AlB2-type tantalum diboride | DFT-PBEsol | mean density of states in a window of roughly ±0.2 eV centred on E_F: 0.322 states/eV per atom | Fermi-surface average of v_F: 8.923 10⁵ m/s | G_VRH: 214.4 GPa | polycrystalline Young's modulus (Hill): 525.7 GPa | elastic stiffness coefficient c11: 627.5 GPa | elastic stiffness coefficient c12: 151.0 GPa [lab value: shear modulus 228 GPa (powder), Young's modulus 550 GPa]
RuWN (P4/nmm), on the lattice of ZrWN | DFT (LDA) | mean density of states in a window of roughly ±0.2 eV centred on E_F: 0.911 states/eV per atom